{"compound": "Ti4CoIr", "space_group": "Pmn21", "method": "r²SCAN", "volume [Å³/atom]": 15.7}
{"compound": "Y6Co13Cu5", "space_group": "R-3m", "system": "u: 5.9, double counting: fixed, bands: r2scan, kelvin: 600", "method": "r2SCAN+DMFT at 600 K with U = 5.9 eV and a fixed double counting", "magnetic ions' share of the states at the poorer edge of the gap by DMFT, taken as 0 if there is no gap or a wide band sets it [%]": 0.00}
{"compound": "SrSi2", "space_group": "Pnma", "method": "r²SCAN", "volume [Å³/atom]": 25.9, "observed": "SrSi2 (P4332): volume = 23.04 Å³/atom (diffraction)"}
{"compound": "In2CrO3", "space_group": "P21/c", "method": "r2SCAN+U", "energy of formation [eV/atom]": -1.73}
{"compound": "TiVMn2", "space_group": "Fm-3m", "method": "r²SCAN", "bulk modulus [GPa]": 75}
{"compound": "NiAl3O4(OH)4", "space_group": "P-1", "method": "PBEsol+DMFT at 600 K, paramagnetic", "largest instantaneous local moment along one axis by DMFT [μB]": 1.33, "paramagnet's largest lasting local moment along one axis by DMFT [μB]": 1.00, "gap of the paramagnet by DMFT [eV]": 0.3}
{"compound": "GeS2", "space_group": "I-4", "method": "HSE", "computed band gap [eV]": 3.90, "observed": "GeS2 (amorphous, glass): optical gap = 3.2 eV (approximate)"}
{"compound": "MgTa", "space_group": "Cmme", "method": "r²SCAN", "net moment [μB/atom]": 0.00}